formula  space group  system  theory  result  experiment
rhombohedral NbSiC₂  R3m  -  DFT (PBE)  density 4.855 g/cm³; mean nearest-neighbor separation 1.967 Å; unit cell dimension a 3.207 Å; c-axis lattice parameter 16.71 Å; mean Nb-site bond distance (CN = 4) 2.088 Å  -
alpha-PbO2-type SiO₂  -  P = 8 GPa  DFT (PBE)  density 4.279 g/cm³; mean nearest-neighbor separation 1.774 Å; shortest interatomic distance involving Si 1.774 Å  SiO2 (seifertite, Pbcn) at ambient pressure: density = 4.3 g/cm³
rhombohedral ZnSiN₂  R3̄m  -  DFT (PBEsol)  density 5.893 g/cm³; mean nearest-neighbor separation 1.986 Å; unit cell dimension a 2.821 Å; c-axis lattice parameter 14.90 Å; mean Si-site bond distance (CN = 6) 1.916 Å  -
ScAl7N8  P3m1  -  DFT (PBEsol)  density 3.293 g/cm³; mean nearest-neighbor separation 1.909 Å; unit cell dimension a 3.153 Å; c-axis lattice parameter 20.25 Å; mean Sc-site bond distance (CN = 4) 2.030 Å  -
β-NaHSO₄  -  -  r2SCAN meta-GGA  density 2.458 g/cm³; mean nearest-neighbor separation 1.449 Å; unit cell dimension a 5.086 Å; cell parameter along the b axis 7.510 Å; c-axis lattice parameter 9.210 Å; lattice parameter β (conventional cell) 112.7 deg  a = 5.147 Å (diffraction, on the paper's own axes); NaHSO4 (P-1): density = 2440 kg/m³ (298 K)
trigonal Ge₂Ga₂S₅  P3̄m1  -  rev-vdW-DF2  density 4.248 g/cm³; mean nearest-neighbor separation 2.525 Å; unit cell dimension a 3.659 Å; c-axis lattice parameter 15.00 Å; mean radius of the first coordination shell around the sulfur site 2.598 Å  -
trigonal Zn₂TeSe  P3m1  -  r2SCAN meta-GGA  density 5.458 g/cm³; mean nearest-neighbor separation 2.519 Å; unit cell dimension a 4.169 Å; c-axis lattice parameter 13.63 Å; mean Te-site bond distance (CN = 4) 2.608 Å  -
TaNbCo4  P-6m2  spins alternating (11-20) planes  DFT (PBEsol)  density 11.57 g/cm³; mean nearest-neighbor separation 2.471 Å  -